Computed values

Within r2SCAN+U, Al3MoO6 [P21/m] is found to have a largest atomic moment of 1.66 μB, a magnetisation of 0.00 T and a lead of parallel spins over the best other order of -183 meV per magnetic atom.
Within DFT (r2SCAN), tetragonal Mn1 Pd4 [I4/m] is found to have a largest atomic moment of 4.21 μB, a magnetisation of 0.00 T, a size of the spin polarisation at Fermi level of 0.00 % and a lead of parallel spins over the best other order of -38 meV per magnetic atom.
orthorhombic Au2 Co3 Hg1 Sn2 [Fmmm] was studied in DFT (r2SCAN), where its largest atomic moment equals 1.84 μB, its magnetisation equals 0.39 T, its size of the spin polarisation at Fermi level equals 37 % and its lead of parallel spins over the best other order equals 4 meV per magnetic atom.
triclinic Cr4 F2 O5 [P1] was studied in r2SCAN+U+rVV10, where its largest atomic moment equals 2.40 μB, its magnetisation equals 0.00 T and its lead of parallel spins over the best other order equals -38 meV per magnetic atom.
monoclinic Ba6 Mo3 Nd2 O18 Y1 [C2/m] was studied in r2SCAN+U (remark: 4f moments left out), where its largest atomic moment equals 0.52 μB, its magnetisation equals 0.00 T and its lead of parallel spins over the best other order equals -12 meV per magnetic atom.
Within DFT (r2SCAN), Li17MnN6 [Pmmm] is found to have a largest atomic moment of 3.17 μB, a magnetisation of 0.00 T and a lead of parallel spins over the best other order of -201 meV per magnetic atom.
Within DFT (r2SCAN), rhombohedral Al2 Co1 O6 V1 [R3] is found to have a largest atomic moment of 2.44 μB, a magnetisation of 0.00 T and a lead of parallel spins over the best other order of -10 meV per magnetic atom.
Co8AlTi3TcSi16O51 [P1] was studied in r2SCAN+U+rVV10 (remark: the magnetic order is undecided), where its largest atomic moment equals 2.58 μB, its magnetisation equals 0.24 T and its lead of parallel spins over the best other order equals 0.0 meV per magnetic atom.
Fe2AlB2 MAB phase was studied in DFT (r2SCAN), where its largest atomic moment equals 1.56 μB, its magnetisation equals 0.77 T, its size of the spin polarisation at Fermi level equals 77 % and its lead of parallel spins over the best other order equals 14.7 meV per magnetic atom. When it is measured, the ordered moment is 1.22 μB (for Fe, 5 K, SQUID saturation magnetization per Fe atom) and the saturation moment per atom is 0.5 μB (orthorhombic AlFe2B2 type, powder, SQUID magnetometry).
CoSO4 [Cmcm] was studied in r2SCAN+U, where its largest atomic moment equals 2.62 μB, its magnetisation equals 0.00 T and its lead of parallel spins over the best other order equals -7 meV per magnetic atom. Measurements on it find an ordered moment of 3.3 μB (α, for Co, 4.2 K).
tetragonal Ba4 Ca1 Fe6 La1 O16 [P4/mmm] was studied in r2SCAN+U, where its largest atomic moment equals 3.75 μB, its magnetisation equals 0.00 T, its size of the spin polarisation at Fermi level equals 0.00 % and its lead of parallel spins over the best other order equals -135 meV per magnetic atom.
Within r2SCAN+rVV10, TcIn15Al16Sb31Te [Cm] (remark: the magnetic order is undecided) is found to have a largest atomic moment of 0.65 μB, a magnetisation of 0.01 T and a lead of parallel spins over the best other order of -1 meV per magnetic atom.
monoclinic Cu2 F1 Nb7 O20 Tc1 [Cm] was studied in DFT (r2SCAN), where its largest atomic moment equals 1.57 μB, its magnetisation equals 0.00 T and its lead of parallel spins over the best other order equals -4 meV per magnetic atom.
Within DFT (r2SCAN), orthorhombic O3 Pb1 Tc1 [C2221] is found to have a largest atomic moment of 1.40 μB, a magnetisation of 0.00 T and a lead of parallel spins over the best other order of -187 meV per magnetic atom.
Within DFT (r2SCAN), tetragonal Ni3 Pt2 Te1 [P4/nmm] (remark: the magnetic order is undecided) is found to have a largest atomic moment of 1.00 μB, a magnetisation of 0.30 T, a size of the spin polarisation at Fermi level of 57 % and a lead of parallel spins over the best other order of 0.0 meV per magnetic atom.
Within DFT (r2SCAN), tetragonal Ba1 La1 Os2 S1 Sn1 Zr3 [P4/nmm] is found to have a largest atomic moment of 0.23 μB, a magnetisation of 0.00 T, a size of the spin polarisation at Fermi level of 0.00 % and a lead of parallel spins over the best other order of -11 meV per magnetic atom.